As measured, BN (P-6m2) has an optical gap of 6.04 eV (deep-UV cryogenic micro-photoluminescence of the exciton).
Task: estimate the HSE06 result for BN (space group P-6m2, #187).
Answer: theoretical band gap 5.70 eV

Q: What does PBEsol give for InAuPdGe (space group P3m1)?
A: The volume is 19.1 A^3/atom.

Experimentally, Al (Fm-3m) at ambient pressure has a volume of 16.41 Å³/atom (diffraction).
Task: estimate the PET-OMAD-S (machine-learned potential) result for Al (at 3 GPa).
Answer: volume 15.6 A^3/atom

Measurements on TaP (I41md) find a bulk modulus of 225 GPa (synchrotron XRD in a diamond anvil cell).
Q: What does PBEsol give for TaP (space group P-6m2)?
A: The bulk elastic modulus is 216 GPa.

Task: estimate the PBEsol result for sinoite (Si2N2O).
Answer: lowest optical phonon frequency at Γ (imaginary shown as negative) 175.5 1/cm, isotropic average of the lattice thermal conductivity tensor at room temperature 77.22 W/mK and average lattice thermal conductivity of the isotopically pure crystal at room temperature 78.40 W/mK

When Na3P (P63/mmc) is measured, the volume is 23.32 Å³/atom (165 K, diffraction).
Task: estimate the PET-MAD-S 1.6 (machine-learned potential) result for hexagonal Na3P (space group P63/mmc).
Answer: volume 23.1 A^3/atom

Q: What does PBEsol give for B1 YAs (-3% biaxial strain in the (001) plane)?
A: The phonon-induced electrical resistivity parallel to the basal plane at room temperature is 15.63 μΩ·cm, the c-axis electron-phonon resistivity at room temperature is 19.52 μΩ·cm, the electron-phonon interaction constant lambda is 0.111 and the conduction-electron mean free path at room temperature is 30.62 nm.

Task: estimate the PBEsol result for HgLiP (space group F-43m, #216) (remark: without LO-TO splitting).
Answer: highest optical phonon frequency at Γ 267 1/cm